First-principles data

Formula	Symmetry	measured	Functional	Result
ZrGe2	Cmcm	a = 3.789, b = 14.975, c = 3.761 Å (diffraction, on the paper's own axes)	r²SCAN	a 3.809 Å; b lattice parameter 15.23 Å; cell parameter along the c axis 3.776 Å; D_calc 7.172 g/cm^3; average nearest-neighbor distance 2.679 Å
Li1 O2 Rb1 Zn1	P3m1	-	LAK	cell volume per atom 13.8 Å³ per atom